First-principles data

Within r²SCAN, orthorhombic ZnNiO2 (space group No. 47) is found to have a total magnetic moment per atom of 0.00 μB/atom.
Within HSE, Heusler NbCo2Sn is found to have a total magnetic moment per atom of 0.75 μB/atom. Measurements on it find a saturation moment per atom of 0.13 μB (L2_1).
B2 NiMn (space group Pm-3m) (+0.8% uniaxial strain along [110]) was studied in LDA, where its total magnetic moment per atom equals 2.16 μB/atom.
tetragonal LaCo2Ge2 (space group No. 139) (on the lattice of LaAu2Ge2) was studied in r²SCAN, where its total magnetic moment per atom equals 0.56 μB/atom.
MnPt (space group Pmma) was studied in optPBE-vdW, where its total magnetic moment per atom equals 0.00 μB/atom.
Within HISS, tetragonal Co2PtNi (space group No. 139) (-3% biaxial strain in the (100) plane, other dimensions held) is found to have a total magnetic moment per atom of 1.40 μB/atom.
Within HSE, tetragonal ScRuCo2C (space group No. 123) (-2% biaxial strain in the (001) plane) is found to have a total magnetic moment per atom of 0.47 μB/atom.
CoPt (space group Pmma) was studied in HISS (remark: not the ground state), where its total magnetic moment per atom equals 0.00 μB/atom. In the lab, CoPt (P4/mmm) shows a net moment of 1.2 μB/atom.
tetragonal YCuMnGe2 (space group No. 119) (+1.5% uniaxial strain along [110]) was studied in GGA-PBEsol, where its total magnetic moment per atom equals 0.62 μB/atom.
Within GGA-PBEsol, rhombohedral RuAg4 (space group No. 166) is found to have a total magnetic moment per atom of 0.14 μB/atom.
Within r2SCAN-L, tetragonal TiCu3 (space group No. 139) (on the lattice of TiAl3) is found to have a total magnetic moment per atom of 0.19 μB/atom.
Within LDA, V4SiTe8 (space group F-43m) (remark: doubtful: the run may have ended in a false, metastable or unconverged electronic or spin state) is found to have a total magnetic moment per atom of 0.25 μB/atom.
Within GGA-PBEsol, VSi5C6 (space group P3m1) is found to have a total magnetic moment per atom of 0.05 μB/atom.
CoPd5 (space group P-62m) (+0.75% biaxial strain in the (10-10) plane) was studied in GGA-PBEsol, where its total magnetic moment per atom equals 0.65 μB/atom.
hexagonal TiAg3 (space group No. 194) (-2% biaxial strain in the (0001) plane) was studied in HSE, where its total magnetic moment per atom equals 0.51 μB/atom.
Within GGA-PBEsol, rhombohedral RbCrS2 (space group No. 160) (+2% biaxial strain in the (10-10) plane, other dimensions held) is found to have a total magnetic moment per atom of 0.75 μB/atom.
Within PBEsol+SOC, rhombohedral LaCeTiAlO6 (space group No. 146) is found to have a total magnetic moment per atom of 0.20 μB/atom.
FeIn2 (space group Fmmm) was studied in v2-sregTM (remark: not the ground state), where its total magnetic moment per atom equals 0.00 μB/atom.
Within optB88-vdW, Heusler FeCo2Ge (space group Fm-3m) is found to have a total magnetic moment per atom of 1.33 μB/atom. When it is measured, the saturation moment per atom is 1.385 μB (full-Heusler).
Within GGA-PBEsol, monoclinic NaNiO2 (space group No. 14) (+4.5% shear strain between [100] and [010]) is found to have a total magnetic moment per atom of 0.25 μB/atom.
Within HSE, CoNiFe (space group Imm2) is found to have a total magnetic moment per atom of 1.97 μB/atom. As measured, Fe0.333Co0.333Ni0.333 (alloy, Fm-3m) has a saturation moment per atom of 1.702 μB (5 K, SQUID magnetometry).
Within HISS, orthorhombic LaGdLu2Co4Si4 (space group No. 44) (remark: doubtful: the cell isn't fully relaxed) is found to have a total magnetic moment per atom of 1.20 μB/atom.
Within LDA+SOC, tetragonal ZrIr2Fe (space group No. 123) is found to have a total magnetic moment per atom of 0.39 μB/atom.
Within r2SCAN-L, tetragonal Co3GeAl2 (space group No. 123) is found to have a total magnetic moment per atom of 0.25 μB/atom.